Simulation summary

DFT (PBE) predicts that tetragonal ordered SrTi<sub>0.5</sub>Hf<sub>0.5</sub>O<sub>3</sub> (I4/m) (remark: without LO-TO splitting) has a top optical phonon of 796 cm⁻¹.
DFT (PBEsol) predicts that WMoN2 (P3m1) (+1.2% uniaxial strain along [11-20]) has a lattice constant a of 2.836 Å, a lattice constant c of 11.38 Å, a density of 12.79 g/cm³, a mean distance to the nearest neighbour of 2.145 Å, a shortest distance from W to its first shell of neighbours of 2.121 Å and a longest distance from W to its first shell of neighbours of 2.234 Å.
PBE0 predicts that tetragonal ordered Sn<sub>0.125</sub>Ge<sub>0.125</sub>Si<sub>0.75</sub> (P-42m) (pressurized to 1.5 GPa) has a calculated band gap of 1.4 eV.
HSE06@PBE predicts that ice VIII (H<sub>2</sub>O) (sheared by +5.4% between the [110] and [001] axes) has a calculated band gap of 7.3 eV. In the lab, unstrained H2O (ice, P63/mmc) shows an optical gap of 7.4 eV (ultraviolet absorption edge).
SevenNet-0 (machine-learned potential) gives AgAl (P-6m2) (remark: without LO-TO splitting) a top optical phonon of 247 cm⁻¹.
DFT (PBEsol) predicts that trigonal HfSi<sub>3</sub>C<sub>4</sub> (P3m1) (pressurized to 1.5 GPa) has a volume of 12 Å³ per atom.
DFT (PBEsol) gives rhombohedral Al<sub>3</sub>Co<sub>4</sub> (R-3m) (in the Fe<sub>3</sub>Co<sub>4</sub> lattice) a calculated band gap of 0.0 eV.
PET-OMat-S+D3(BJ) (machine-learned potential) gives trigonal ordered GaSe<sub>0.75</sub>S<sub>0.25</sub> (P3m1) a volume of 24 Å³ per atom.
DFT (PBEsol) gives orthorhombic Ti<sub>2</sub>NbVO<sub>8</sub> (Immm) a longest distance from Ti to its first shell of neighbours of 1.982 Å.
PET-OMat-S (machine-learned potential) gives trigonal AuCuSn<sub>2</sub> (P-31m) (remark: without LO-TO splitting) a top optical phonon of 204 cm⁻¹.
PET-OMat-S (machine-learned potential) predicts that B2 FeRh (-4.5% (001) biaxial strain) has a lowest optical phonon at the zone centre (negative if imaginary) of 186.3 cm⁻¹.
WC gives cubic Mo<sub>6</sub>GaSb (Pm-3) a density of states within about 0.2 eV of the Fermi level of 0.512 states/eV per atom.
PET-MAD-S 1.6 (machine-learned potential) predicts that HfVB2 (Pmc21) has a volume of 11 Å³ per atom.
PET-OMat-S (machine-learned potential) predicts that cubic InSrH<sub>3</sub> (Pm-3m) has an energy of formation of 0.1 eV per atom.
PET-OMat-S (machine-learned potential) gives Fe (Im-3m) a shear modulus (Hill average) of 81.40 GPa, a Young's modulus (Hill average) of 199.9 GPa, an elastic constant C11 of 203.6 GPa, an elastic constant C12 of 81.94 GPa and an elastic constant C44 of 98.91 GPa. Experimentally, it has a shear modulus of 82 GPa (α, 293 K), a Young's modulus of 211.4 GPa (293 K, soft iron), a C11 of 242 GPa (bcc, extrapolated to 0 K), a C12 of 146.5 GPa (α, single crystal, 293 K, ultrasonic) and a C44 of 116 GPa (bcc, 250 K).
vdW-DF-cx gives fluorite MgF<sub>2</sub> ([110] axis strained uniaxially by -3%) (remark: without LO-TO splitting) a top optical phonon of 401 cm⁻¹. When unstrained MgF2 (rutile, P42/mnm) is measured, the highest zone-centre phonon is 511.2 cm⁻¹ (single crystal, 300 K, Raman spectroscopy).
DFT (PBE) gives rhombohedral ordered Sn<sub>0.2</sub>Ge<sub>0.8</sub> (R3m) (+1.2% (010) biaxial strain) an energy relative to the unstrained cell of 2.362 meV/atom and a mean in-plane stress, positive in tension of 1.269 GPa.
DFT (r2SCAN) gives tetragonal KLaHfO<sub>4</sub> (P4/nmm) (in the KLaTiO<sub>4</sub> lattice) a mean distance to the nearest neighbour of 2.113 Å and a mean distance from the Hf site to its 5 nearest neighbours of 1.974 Å.
HSE06@PBE predicts that chalcopyrite CdSiAs2 (I-42d) has a calculated band gap of 1.3 eV. Experimentally, it has a band gap of 1.6 eV (chalcopyrite, 298 K).
PET-OMat-S (machine-learned potential) predicts that TaNbMo2Al12 (Pmmm) (+3% biaxial strain in the (001) plane, other dimensions held) has an energy relative to the unstrained cell of 25.10 meV/atom and a mean in-plane stress, positive in tension of 8.079 GPa.
HSE06@PBE gives rhombohedral Zr<sub>3</sub>Sn<sub>3</sub>N<sub>8</sub> (R3) a calculated band gap of 2.1 eV.
rigid-ion Morse (force field) gives ilmenite-type ZnSiO3 (R-3) (at 4.5 GPa) a volume of 9 Å³ per atom. In experiments on ZnSiO3 (C2/c) at ambient pressure, the volume is 11.05 Å³/atom (diffraction).
mBJ gives cubic ScGe<sub>2</sub>TaO<sub>6</sub> (Fm-3m) (remark: doubtful) a hole mass (harmonic mean over directions) of 1.661 m_e.
vdW-DF-cx predicts that monoclinic In<sub>2</sub>GaAsSb<sub>2</sub> (C2) (C2 site ordering, fraction of unlike pairs = 56%) has a density of states within about 0.4 eV of the Fermi level of 0.523 states/eV per atom and an energy relative to the Imm2 order of 4.726 meV/atom.